First-principles data

[SevenNet-0+D3(BJ) (machine-learned potential)] trigonal LiRbS₂ (#156) (remark: without LO-TO splitting): highest phonon wavenumber at q = 0 (without LO–TO splitting) = 506 cm-1
[rVV10] trigonal Pt₂S₂SeTe (#156): calculated density = 8.368 g cm⁻³, average distance from each atom to its closest neighbor = 2.575 angstrom, lattice parameter a = 3.658 angstrom, lattice constant c = 22.63 angstrom, Pt-site bond length averaged over the 6 nearest neighbours = 2.595 angstrom
[PBE] tetragonal RuLaKO₄ (#107), +3% equibiaxial strain in (001): D(E_F) = 0.873 states/eV per atom, mean biaxial stress (tension positive) = 6.587 GPa
[SevenNet-l3i5 (machine-learned potential)] monoclinic Ti₂NbTa₃C₆ (#6), +0.75% equibiaxial strain in (001): mean atomic volume = 11 Å³/atom
[MACE-MPA-0 (machine-learned potential)] ScV3As5 (P-62m), at 4 GPa (remark: doubtful: it relaxed to a cell whose proportions differ from the given one's by over 8%): mean atomic volume = 23 Å³/atom
[LDA] HgZnS2 (Cm), -1.5% uniaxial strain along [010]: reciprocal of the direction-averaged inverse hole effective mass = 0.230 m_e, strain-induced change in total energy = 0.980 meV atom⁻¹, uniaxial stress (+ tensile, − compressive) = -0.938 GPa
[PBE] LiNbO3-type FeTiO₃: lattice parameter a = 5.115 angstrom, lattice constant c = 13.81 angstrom, calculated density = 4.830 g cm⁻³, average distance from each atom to its closest neighbor = 1.941 angstrom, minimum first-shell distance around Ti = 1.912 angstrom, maximum first-shell bond length around titanium = 2.122 angstrom [lab value: a = 5.123, c = 13.76 Å (powder diffraction), density = 4.9 g/cm³ (wangdaodeite (LiNbO3 type))]
[SCAN] monoclinic GeSiN₂O (#8), -1.2% equibiaxial strain in (001): strain-induced change in total energy = 3.200 meV atom⁻¹, mean biaxial stress (tension positive) = -3.584 GPa
[r2SCAN] rocksalt magnesium sulfide: mean electronic dielectric constant ε_∞ = 4.898, orientationally averaged refractive index in the long-wavelength limit = 2.213, optical birefringence (extraordinary minus ordinary) = 0.000 [lab value: electronic permittivity = 5.11 (rock-salt), refractive index = 2.271 (B1, at 589 nm)]
[PBEsol] tetragonal FeTiLa₂O₆ (#123): calculated density = 6.935 g cm⁻³, average distance from each atom to its closest neighbor = 2.061 angstrom, lattice parameter a = 3.872 angstrom, lattice constant c = 7.625 angstrom, Fe-site bond length averaged over the 6 nearest neighbours = 1.923 angstrom
[PBEsol] monoclinic AlInCu₂O₄ (#12), +1% biaxial strain parallel to (010), zero out-of-plane strain: average distance from each atom to its closest neighbor = 1.904 angstrom, minimum first-shell distance around O = 1.855 angstrom, maximum first-shell bond length around oxygen = 2.204 angstrom
[SevenNet-0 (machine-learned potential)] orthorhombic VTaTi₂Si₄ (#25), +1% equibiaxial strain in (001) (remark: doubtful: it relaxed to a cell whose proportions differ from the given one's by over 8%): strain-induced change in total energy = 1.741 meV atom⁻¹, mean biaxial stress (tension positive) = 1.826 GPa
[r2SCAN] W4SSe7 (P3m1): reciprocal of the direction-averaged inverse hole effective mass = 0.901 m_e
[PBE] tetragonal CdHg₃S₂Te₂ (#123), pressurized to 1.5 GPa: mean atomic volume = 25 Å³/atom
[LAK] Tl₄O₃, 2D sheet: E_vac − E_VBM = 4.7 eV
[PBE] W₂Se₃Te, 2D sheet, uniaxial strain of +2.25% in the sheet plane, transverse to the shortest primitive vector (remark: doubtful): E_vac − E_VBM = 5.2 eV
[r2SCAN] cubic lead chloride (#225): mean atomic volume = 29 Å³/atom [lab value: PbCl2 (Pnma): volume = 25.91 Å³/atom (diffraction)]
[HSE06@PBE] tetragonal AlPbS₂F (#123): calculated lowest direct bandgap = 1.327 eV
[EAM (force field)] Ni3Cu5 (P2/m), +1.5% biaxial strain in the (010) plane: mean atomic volume = 12 Å³/atom
[PET-OMAD-S (machine-learned potential)] orthorhombic P₂TeO₈ (#58), +4.5% equibiaxial strain in (001): mean atomic volume = 14 Å³/atom
[revTPSS] tetragonal In₂Zr₃Ca₃C₂ (#115): density of states within about 0.2 eV of the Fermi energy = 0.350 states/eV per atom
[PBEsol] hexagonal MoZrP (#189), -0.8% equibiaxial strain in (0001): D(E_F) = 0.465 states/eV per atom, strain-induced change in total energy = 2.736 meV atom⁻¹, mean biaxial stress (tension positive) = -3.346 GPa
[PBE] cubic Ag₃V (#221) (remark: without LO-TO splitting): highest phonon wavenumber at q = 0 (without LO–TO splitting) = 182 cm-1
[LDA] rhombohedral ZrVCN (#160): density of states within about 0.2 eV of the Fermi energy = 0.462 states/eV per atom, mean Fermi speed = 3.898 10⁵ m/s